HSE predicts that chalcopyrite BeGeN2 (+2.4% biaxial strain in the (001) plane, other dimensions held) has a calculated direct gap Eg,dir of 4.394 eV. In the lab, unstrained BeGeN2 (Pmc21) shows a band gap of 4.9 eV (powder, diffuse reflectance).
GGA-PBEsol gives ordered IrPTe0.25S0.75 in R3, No. 146 an electron effective mass of 0.53 mₑ.
GGA-PBEsol predicts that scheelite-type LaAsO4 has a calculated direct gap Eg,dir of 3.958 eV.
PET-MAD-S 1.6+D3(BJ) (machine-learned potential) gives Mg2SeTe in R3m an average lattice thermal conductivity at 300 K of 13.10 W/(m·K), a phonon thermal conductivity perpendicular to the c-axis at 300 K of 13.98 W/(m·K), a lattice thermal conductivity parallel to c (300 K) of 11.35 W/(m·K) and a mean phonon thermal conductivity κph at 300 K, excluding phonon-isotope scattering of 13.90 W/(m·K).
WC gives AlRhTiMg in F-43m, No. 216 an orientationally averaged effective hole mass (harmonic average) of 1.042 mₑ.
HSE gives Ga2InMg9 in P4/mmm, No. 123 a calculated E_gap of 0.00 eV.
DD-RSH-CAM gives NbLiO2 in R3m, No. 160 a calculated E_gap of 2.66 eV.
HISS gives NbTiLa2Ge2 in P-4m2, No. 115 (+2% biaxial strain in the (001) plane) a volume of 24.5 Å3/atom.
GGA-PBEsol gives SnGeHfO6 in P312 an orientationally averaged effective hole mass (harmonic average) of 1.038 mₑ, a shear modulus (VRH average) of 100.1 GPa, a VRH Young's modulus of 257.1 GPa, a c11 of 354.7 GPa and a c12 of 151.9 GPa.
r²SCAN gives Sc2S2Se in Immm (-1% uniaxial strain along [001]) a volume of 22.7 Å3/atom.
PET-OMat-S (machine-learned potential) predicts that CaSrNI in P-6m2, No. 187 (remark: without LO-TO splitting) has a highest optical phonon frequency at Γ of 420 cm^-1.
HISS gives RuCu8 in I4/mmm (at 6 GPa) a calculated E_gap of 0.00 eV.
GGA-PBEsol predicts that Ag2Mg3Sr in P6/mmm, No. 191 has an electronic density of states near the Fermi level (within about 0.2 eV) of 0.527 states/eV per atom, a shear modulus (VRH average) of 21.57 GPa, a VRH Young's modulus of 55.70 GPa, a c11 of 66.12 GPa, a c12 of 25.89 GPa and a c13 of 34.34 GPa.
GGA-PBEsol predicts that AuSiAs in R3m (+3% uniaxial strain along [11-20]) has a lowest zone-center optical phonon frequency (negative if imaginary) of 77.63 cm^-1.
r²SCAN predicts that ZrGe5O3 in P31m (remark: without LO-TO splitting) has a highest optical phonon frequency at Γ of 528 cm^-1.
HSE gives CoAg2Cu in P4/mmm a net magnetic moment μ of 0.58 μB/atom.
HSE predicts that InGa3P3Sb in P3m1 has a calculated E_gap of 0.36 eV.
r²SCAN predicts that ordered Ba0.5Sr0.5 in Fd-3m, No. 227 has an electronic density of states near the Fermi level (within about 0.2 eV) of 1.519 states/eV per atom, an average electron speed at the Fermi level of 2.388 10⁵ m/s and an orientation-averaged ρλ product of 47.34 10⁻¹⁶ Ω m².
SCAN predicts that PdO2 in Pa-3 has an electronic density of states near the Fermi level (within about 0.4 eV) of 0.683 states/eV per atom.
MACE-MPA-0 (machine-learned potential) predicts that AgPd3Hf2 in P4mm, No. 99 has a formation energy from the elements of -0.67 eV/atom.
GGA-PBEsol predicts that ScRbTe2 in P63/mmc, No. 194 (remark: without LO-TO splitting) has a highest optical phonon frequency at Γ of 243 cm^-1.
DFT-LDA predicts that ScY2Si6 in P6/mmm, No. 191 (remark: doubtful) has an electronic density of states near the Fermi level (within about 0.2 eV) of 0.591 states/eV per atom.
HSE gives CuSn in P21/m a calculated E_gap of 0.00 eV.
SevenNet-l3i5 (machine-learned potential) predicts that AlLi8 in I4/mmm, No. 139 (remark: doubtful: it relaxed to a cell whose proportions differ from the given one's by over 8%) has a volume of 18.3 Å3/atom.